Computed values

Formula  Symmetry  Case  Theory  Mean atomic volume [Å^3/atom]  measured
GeSi3  No. 44  (010) plane strained biaxially by +1%  DFT (LDA)  20.7  -
LuBi2O4Cl  No. 123  (001) plane strained biaxially by -1.5%  PBEsol+D3  15.4  unstrained LuBi2O4Cl (P4/mmm): volume = 16.18 Å³/atom (diffraction)
SiGe  No. 44  (010) plane strained biaxially by -0.5%  Tersoff (force field)  21.1  -
InP  -  -0.75% [110] uniaxial strain  DFT-PBEsol  25.3  unstrained InP (F-43m): volume = 25.27 Å³/atom (diffraction)
MoAl5  P6322  -  DFT-PBE  15.5  volume = 15.43 Å³/atom (diffraction)
Rb2NiF6  No. 225  (001) plane strained biaxially by +3%  DFT-PBEsol  17.0  unstrained Rb2NiF6 (Fm-3m): volume = 16.83 Å³/atom (diffraction)
CsMnPdF5  Imma  -  PBE+U  18.1  -
BaLaFeTiO6  No. 216  -  MACE-MPA-0 (machine-learned potential)  12.8  -
Y2HfTiO7  C2/m  C2/m order with 100% unlike pairs  DFT-PBE  15.7  -
ScTaO4  No. 115  -  DFT (r2SCAN)  10.6  -
B2 CoGa  -  -  DFT (r2SCAN)  11.5  volume = 11.92 Å³/atom (diffraction)
GaGeSiO6  P2  -  DFT (LDA)  16.1  -
ScLuO3  No. 156  -  PET-OMat-S (machine-learned potential)  12.0  -
tetragonal ZrO2  -  -  DFT (r2SCAN)  11.3  volume = 11.13 Å³/atom (diffraction)
CaCNi3  Pm-3m  -  DFT (LDA)  11.5  -
PbSnHf2O6  No. 123  -  MACE-MPA-0 (machine-learned potential)  14.3  -
Ba4CrW2O12  No. 166  -  PBE+U  14.1  -
AlB2-type ScB2  No. 191  -  optB86b-vdW  10.0  volume = 10.08 Å³/atom (diffraction)
Ge3Si  P3m1  +3.6% uniaxial strain along [11-20]  GFN1-xTB (tight binding)  24.0  -
K2RbBiBr6  No. 225  -  PET-MAD-S 1.6 (machine-learned potential)  43.5  -
antifluorite K2Se  -  -  PET-MAD-S 1.6+D3(BJ) (machine-learned potential)  36.5  volume = 37.69 Å³/atom (diffraction)
Sr2TiSnO6  No. 123  -  DFT-PBEsol  12.6  -
Mg2ZnO3  No. 164  +0.8% [1-100] uniaxial strain  DFT (r2SCAN)  9.5  -
W6Mo  No. 69  (010) plane strained biaxially by -2%  DFT-PBE  15.8  -